Simulation summary

Crystal, Space group, System, Functional, Remark, Result, experiment
hexagonal IrCo5, P-62m, "Co-site Mn (next to 9 Co and 3 Ir), 1 out of 30", r2SCAN+rVV10, -, D(E) averaged from about 0.4 eV below to about 0.4 eV above E_F 0.838 states/eV per atom; spin polarisation of the electronic states near the Fermi level -60.24 %; cell spin magnetic moment 60.45 μB; largest on-site spin moment 3.451 μB, -
tetragonal titanium aluminide, I4_1/amd, -, DFT (LDA), doubtful: it includes the strain energy of another functional's geometry, heat of formation -0.37 eV/atom, TiAl (P4/mmm): formation enthalpy -80.2 kJ/mol
monoclinic HfSn3S8, Pm, "Sn-site Sb (site 2 of 3), 1 out of 6", rVV10, -, substitution energy E_sub 0.54 eV, -
hexagonal Ca3Ag3As2P, P-62m, -, DFT (LDA), -, heat of formation -0.86 eV/atom, -